{"compound": "Sb2Te3", "system": "sheet, +2% biaxial strain in its plane", "method": "LDA", "energy relative to the unstrained cell [meV/atom]": 6.436, "mean in-plane stress, positive in tension [N/m]": 1.585}
{"compound": "orthorhombic AlCaLiAs2", "space_group": "Pmmm, no. 47", "method": "GGA-PBE", "volume [Å³ per atom]": 26.9}
{"compound": "rhombohedral AlGaPAs", "space_group": "R3m, no. 160", "system": "+1% isotropic strain within the (11-20) plane", "method": "PET-OMAD-S (machine-learned potential)", "energy relative to the unstrained cell [meV/atom]": 2.062, "mean in-plane stress, positive in tension [GPa]": 1.495}
{"compound": "Hf3Si3N8", "space_group": "P-6", "method": "PET-OMAD-S (machine-learned potential)", "shear modulus (Hill average) [GPa]": 51.04, "Young's modulus (Hill average) [GPa]": 137.4, "elastic constant C11 [GPa]": 201.7, "elastic constant C12 [GPa]": 136.6, "elastic constant C13 [GPa]": 82.33, "elastic constant C33 [GPa]": 348.2}
{"compound": "SnSSe", "system": "sheet", "method": "GGA-PBE", "remark": "doubtful", "ionization potential [eV]": 6.61}
{"compound": "orthorhombic Al3In3Sc2N8", "space_group": "Cmm2, no. 35", "method": "LDA", "energy of formation [eV per atom]": -1.31}
{"compound": "hexagonal Cu2SSe", "space_group": "P-6m2, no. 187", "method": "GGA-PBEsol", "density of states within about 0.4 eV of the Fermi level [states/eV per atom]": 0.354}
{"compound": "hexagonal Cd4P2Se", "space_group": "P-6m2, no. 187", "method": "PET-OMAD-S (machine-learned potential)", "lowest optical phonon at the zone centre (negative if imaginary) [cm⁻¹]": -67.34}
{"compound": "fcc Ni", "experiment": "bulk modulus 186 GPa (300 K)", "method": "GGA-PBE", "bulk modulus [GPa]": 200}
{"compound": "Mn3Ni3Sn2", "space_group": "Amm2", "system": "+2.4% biaxial strain in the (001) plane", "experiment": "unstrained Ni1.5Mn1.5Sn (alloy, Fm-3m): saturation moment per atom 1 μB (3 K, SQUID M(H) extrapolated from 7 T to zero field)", "method": "vdW-DF-C09", "net moment [μB per atom]": 0.96}
{"compound": "tetragonal ZnNi7Ca2P3", "space_group": "I-4m2, no. 119", "method": "GGA-PBE", "net moment [μB per atom]": 0.00}
{"compound": "orthorhombic IrCoTi", "space_group": "Imma, no. 74", "method": "SevenNet-l3i5 (machine-learned potential)", "lowest optical phonon at the zone centre (negative if imaginary) [cm⁻¹]": -77.54}
{"compound": "tetragonal Sb2TiGaO6", "space_group": "I4/m, no. 87", "system": "at p = 12 GPa", "method": "LDA", "volume [Å³ per atom]": 10.6}
{"compound": "rhombohedral NiRuSi4", "space_group": "R-3m, no. 166", "system": "at p = 5 GPa", "method": "GGA-PBEsol", "density of states within about 0.2 eV of the Fermi level [states/eV per atom]": 0.335}
{"compound": "orthorhombic Al2Co", "space_group": "Cmcm, no. 63", "system": "lattice parameters set to TiAl2 values", "method": "LDA", "density of states within about 0.2 eV of the Fermi level [states/eV per atom]": 0.580}
{"compound": "trigonal ZnCdSSe", "space_group": "P3m1, no. 156", "method": "PBE+D3(BJ)", "volume [Å³ per atom]": 23.8}
{"compound": "orthorhombic ScB5As6", "space_group": "Amm2, no. 38", "method": "GFN1-xTB (tight binding)", "volume [Å³ per atom]": 13.4}
{"compound": "hexagonal BN", "system": "+1.6% [1-100] uniaxial strain", "method": "rev-vdW-DF2", "remark": "doubtful", "hole mass (harmonic mean over directions) [m_e]": 0.969}
{"compound": "tetragonal Ti2TaBa3O9", "space_group": "P4/mmm, no. 123", "system": "-1.5% [100] uniaxial strain", "method": "revPBE", "remark": "doubtful", "spin polarisation near the Fermi level [%]": 13.17}
{"compound": "hexagonal AlBNP", "space_group": "P-6m2, no. 187", "system": "-2% isotropic strain within the (0001) plane", "method": "HSE06@PBE", "theoretical band gap [eV]": 0.39}
{"compound": "orthorhombic WMo3S8", "space_group": "Imm2, no. 44", "system": "+1% [100] uniaxial strain", "method": "LDA", "remark": "doubtful", "mean electron mass [electron masses]": 0.56}
{"compound": "GePbCSn", "space_group": "Pmm2", "method": "revPBE", "theoretical band gap [eV]": 0.00}
{"compound": "α-B", "space_group": "R-3m", "system": "+3% uniaxial strain along [1-100]", "experiment": "B (amorphous): smallest direct gap 2.08 eV (298 K, onset of direct absorption, tentative assignment, 0.37 um film, optical absorption)", "method": "GW (G0W0 from PBE)", "theoretical smallest direct gap [eV]": 2.538}
{"compound": "hexagonal InBN2", "space_group": "P-6m2, no. 187", "method": "LDA", "volume [Å³ per atom]": 11.0}
{"compound": "Ba3FeIr2O9", "space_group": "P63/mmc", "method": "PBE+U", "net moment [μB per atom]": 0.00}
{"compound": "CaF2", "space_group": "Fm-3m", "experiment": "volume 13.59 Å³/atom (diffraction)", "method": "GGA-PBEsol", "volume [Å³ per atom]": 13.3}
{"compound": "trigonal HfSSe", "space_group": "P3m1, no. 156", "system": "-2.4% isotropic strain within the (0001) plane", "method": "MACE-MPA-0+D3(BJ) (machine-learned potential)", "remark": "without LO-TO splitting", "top optical phonon [cm⁻¹]": 324}
{"compound": "trigonal ZnCdS2", "space_group": "P-3m1, no. 164", "method": "HSE", "theoretical band gap [eV]": 2.47}
{"compound": "monoclinic PdCoSi2", "space_group": "P2_1, no. 4", "method": "SCAN", "density of states within about 0.2 eV of the Fermi level [states/eV per atom]": 0.406}
{"compound": "CdHgBr4", "system": "sheet, on the lattice of CdHgCl4", "method": "GGA-PBE", "electron affinity [eV]": 4.71}
{"compound": "rhombohedral YLuAsBi", "space_group": "R3m, no. 160", "method": "MACE-MPA-0 (machine-learned potential)", "energy of formation [eV per atom]": -1.15}
{"compound": "hexagonal InAu2", "space_group": "P6_3/mmc, no. 194", "system": "at p = 15 GPa", "method": "r²SCAN", "density of states within about 0.2 eV of the Fermi level [states/eV per atom]": 0.201}